DFT results

B3 AlSb
functional: PBE
average volume per atom: 30.3 Å³/atom
lab value: volume = 28.86 Å³/atom (diffraction)

CsGeI2Br in Pmmm, (001) biaxial strain, ε = +1.6%
functional: PBE
average volume per atom: 41.7 Å³/atom

Si2CGe in P-4m2, -1% uniaxial strain along [100]
functional: GFN1-xTB (tight binding)
average volume per atom: 16.2 Å³/atom

CdZn3S2Te2 in Cmm2, Cmm2 order
functional: PBE+D3(BJ)
average volume per atom: 25.3 Å³/atom

InAl3P2As2 in R3m, at p = 1 GPa
functional: GFN1-xTB (tight binding)
average volume per atom: 22.3 Å³/atom

ZrWC2 in P-6m2, (0001) biaxial strain, ε = +1.2%
functional: rev-vdW-DF2
average volume per atom: 12.0 Å³/atom

Ga2AlP3 in I-4m2, at 8 GPa
functional: GFN1-xTB (tight binding)
average volume per atom: 20.1 Å³/atom

TlTaO4 in Cmc2_1, (001) biaxial strain, ε = +1.6%
functional: MACE-MPA-0 (machine-learned potential)
average volume per atom: 14.8 Å³/atom

NaCl-type ScP
functional: MACE-MPA-0 (machine-learned potential)
average volume per atom: 18.7 Å³/atom
lab value: volume = 18.74 Å³/atom (diffraction)

Li2MgMn3O8 in R-3m, ε_[0001] = +2.4%, uniaxial
functional: PET-OMat-S (machine-learned potential)
average volume per atom: 10.5 Å³/atom

ScBi2SbS6 in R3m
functional: PBE+D3(BJ)
average volume per atom: 23.8 Å³/atom

NaSbTe2 in R-3m, +1.2% uniaxial strain along [0001]
functional: CHGNet 0.3.0 (machine-learned potential)
average volume per atom: 32.2 Å³/atom

Zn2HgS2Se in Cm
functional: r2SCAN
average volume per atom: 22.5 Å³/atom

Zn6GaAl3O12 in Cm, ε_[001] = -1%, uniaxial
functional: PBE
average volume per atom: 11.0 Å³/atom

Hf5ZrN6 in P-6m2, (11-20) biaxial strain, ε = -3.6%
functional: MACE-MPA-0 (machine-learned potential)
average volume per atom: 11.2 Å³/atom

Co11Pd3 in P3m1, (0001) biaxial strain, ε = -1.2%
functional: MACE-MPA-0 (machine-learned potential)
average volume per atom: 11.8 Å³/atom

CdMg3S3Te in P3m1, -1% biaxial strain in the (0001) plane
functional: PBEsol
average volume per atom: 25.2 Å³/atom

ordered W0.5Mo0.5 in Cmmm, (010) biaxial strain, ε = +2%
functional: PET-OMat-S (machine-learned potential)
average volume per atom: 16.4 Å³/atom

SiC in R-3m, ε_[11-20] = +1.6%, uniaxial
functional: AM05
average volume per atom: 11.2 Å³/atom
lab value: unstrained SiC (R3m): volume = 10.33 Å³/atom (diffraction)

CdAg6Cl8 in Fm-3m
functional: PBEsol
average volume per atom: 21.5 Å³/atom

MoCrSi2 in P2_1
functional: vdW-DF
average volume per atom: 13.9 Å³/atom

ilmenite-type ZnSnO3 in R-3
functional: PBE
average volume per atom: 11.9 Å³/atom

collapsed tetragonal LaFe2As2
functional: PBEsol
average volume per atom: 16.7 Å³/atom

HfSn3O8 in Pmmm, (010) biaxial strain, ε = +1.5%
functional: PBEsol
average volume per atom: 12.6 Å³/atom

ZrTiO4 in P-3m1
functional: PBE+D3(BJ)
average volume per atom: 12.8 Å³/atom

InGa2Al3N6 in Cm, +0.5% uniaxial strain along [001]
functional: PBEsol
average volume per atom: 11.6 Å³/atom

wurtzite InN in P6_3mc
functional: r2SCAN+rVV10
average volume per atom: 15.5 Å³/atom
lab value: volume = 15.39 Å³/atom (diffraction)

B1 ScN
functional: LDA
average volume per atom: 10.9 Å³/atom
lab value: volume = 10.94 Å³/atom (diffraction)

ordered Hf0.5Zr0.5N in C2/m
functional: SevenNet-l3i5 (machine-learned potential)
average volume per atom: 12.0 Å³/atom

rock-salt BaSe in Fm-3m
functional: PBE
average volume per atom: 37.2 Å³/atom
lab value: volume = 35.94 Å³/atom (diffraction)

RhCu3 in Cmmm, -0.75% biaxial strain in the (001) plane
functional: PBEsol
average volume per atom: 12.0 Å³/atom

Sn3SiGe2 in Imm2
functional: LDA
average volume per atom: 26.7 Å³/atom